First-principles data

Formula & Symmetry & Case & Theory & Remark & Result & experiment \\
\hline
tetragonal CaNi4P2(100) slab & P42/mnm & spin-paired calculation & r²SCAN & - & work function 2.71 eV & - \\
monoclinic ZnRu2O5 & C2/c & - & r²SCAN & - & cell volume per atom 10.8 Å3/atom & - \\
tetragonal Ni3Ga2Sb4 & I4/mmm & - & r²SCAN+rVV10 & - & net magnetic moment μ 0.00 Bohr magnetons per atom & - \\
monoclinic Cu2HgSn2O4 & P2/m & - & r²SCAN+rVV10 & - & cell volume per atom 17.9 Å3/atom & - \\
orthorhombic Sr3NiO5 & Immm & - & r²SCAN+U & the magnetic order is undecided & net magnetic moment μ 0.00 Bohr magnetons per atom & - \\
LiPtPb & P63/mmc & - & a learned potential, on a structure that the potential relaxed and DFT didn't & - & volume of the MLFF-optimized structure without DFT optimization 18.14 Å3/atom; E_f (MLIP energy and geometry, not DFT-relaxed) -0.357 eV per atom; MLIP energy above competing phases (MLIP-relaxed structure, no DFT relaxation) 17 meV/atom & - \\
wurtzite AgBr & P63mc & - & r²SCAN & - & cell volume per atom 30.5 Å3/atom & AgBr (Fm-3m): volume 24.07 Å³/atom (diffraction) \\
monoclinic HfMo2O6 & P21/c & - & r²SCAN & - & E_f -2.64 eV per atom & - \\
Zn2Fe7O12 & Imm2 & - & r²SCAN+U & - & max. atomic moment 4.02 Bohr magnetons; volume magnetization μ0M 1.33 T; energy of the lowest non-ferromagnetic order relative to the ferromagnetic state -46 meV per magnetic atom & - \\
rhombohedral Ti2(CN2)3 & R-3c & - & r²SCAN & - & calculated band gap Eg 0.00 eV & - \\
monoclinic CaLaTiNbO6 & Cc & - & r²SCAN & - & E_f -3.28 eV per atom & - \\
monoclinic Nb2Mn2Al & C2/m & - & GGA-PBEsol & - & E_f -0.20 eV per atom & - \\
LuFeC & P42/mmc & double counting: fixed, bands: r2scan, kelvin: 600 & r²SCAN+DMFT at 600 K with a fixed double counting, paramagnetic & - & band gap of the paramagnetic state from DMFT 0.0 eV; maximum single-axis long-lived local moment of the paramagnetic phase from DMFT 0.92 Bohr magnetons; highest DMFT-calculated instantaneous local moment along the quantization axis 1.91 Bohr magnetons & - \\
orthorhombic Mn2Co5Be & Amm2 & - & r²SCAN & - & shear modulus 96 GPa; Young modulus 240 GPa & - \\
tetragonal NaAgCuAuS2 & P4/nmm & - & r²SCAN & - & volumetric mass density 6.64 g/cc; energy above the convex hull of competing phases 146 meV/atom; atomization energy per atom 3.22 eV per atom; N(EF) 0.51 per eV per atom & - \\
cubic NaBaAlTeO6 & F-43m & - & r²SCAN & - & cell volume per atom 11.7 Å3/atom & - \\